According to DFT-r2SCAN, hcp cobalt (space group P6$_3$/mmc, #194) has a net moment of 1.75 μB per atom. When it is measured, the saturation moment per atom is 1.71 μB. At the DFT-r2SCAN level, HoMn$_6$Ge$_6$ (space group P6/mmm, #191) shows a density of 8.18 g/cm³, an energy above competing phases of 26 meV/atom and a states at Fermi level of 0.25 per eV per atom. According to r2SCAN+U, Na$_2$PbNiO$_4$ (space group C2/c, #15) has a volume of 11.9 Å³ per atom. According to PBEsol, for the best-conducting or the mean polarisation, V$_2$CoNi (space group P4/mmm, #123) (wavelength: 1000, thickness: 10) (remark: above a zero of ε1 at 0.95 eV that is too damped to count) has an energy of the lowest plasmon for the best-conducting or the mean polarisation of 13.71 eV. At the Ziman's formula (on r2SCAN's electron-phonon coupling, with PBEsol's spin-orbit correction) level, A15 Ta$_3$Sb (spin-orbit: if heavy) shows a rise of the phonon-limited resistivity with temperature at 300 K in r2SCAN, with any correction for spin-orbit coupling of 0.355 % per K. At the HSE06+D3 level, WMoSe$_2$S$_2$ (space group Pmma, #51) shows a volume of 17.8 Å³ per atom. According to QSGW with the vertex, MgNbRuIn (space group F-43m) has a band gap by QSGW with the vertex of 0.68 eV and a least direct gap by QSGW with the vertex of 1.15 eV. According to r2SCAN+U, MoF3 (space group R-3c) has a shear modulus of 20 GPa and a Young's modulus of 48 GPa. At the the Boltzmann equation for a metal (r2SCAN, scaled by Ziman's formula, with PBEsol's spin-orbit correction) level, Hf$_4$B$_2$N$_3$ (space group P$\bar{3}$m1, #164) (spin-orbit: if heavy) shows a phonon-limited resistivity at 77 K by Ziman's formula in r2SCAN, with any correction for spin-orbit coupling of 3.18 μΩ cm. According to DFT-r2SCAN, the (10-13) surface of Li2Ti3Pd2AuIn3 (space group P3m1) (remark: may be polar) has a surface energy of 1.50 J/m². At the AMSET without the carriers' screening of phonons (r2SCAN's bands fitted to HSE06's, with spin-orbit coupling) level, HgCd$_2$ZnSb$_4$ (space group Pc, #7) shows a share of polar phonons in the pure crystal's scattering of holes at 600 K of 95 %, a ratio of the best axis's peak power factor with holes at 600 K by AMSET to the worst axis's at that doping of 2.3, a peak power factor with holes at 600 K by AMSET along the best axis of 31.5 μW/(cm K²), a conductivity with 10¹⁹ holes per cm³ at 600 K by AMSET of 176 S/cm and a mobility with 10¹⁹ holes per cm³ at 600 K by AMSET of 109 cm²/(V s). At the phonons at Γ and the response to a field (r2SCAN) level, Ag$_2$AuSn$_5$P$_6$ (space group I$\bar{4}$2m, #121) (temperature: 900, bands: hse06, carriers: electrons, doping: 19) shows a static permittivity, as AMSET was given it of 21.6 and a polar phonon's effective energy of 13 meV.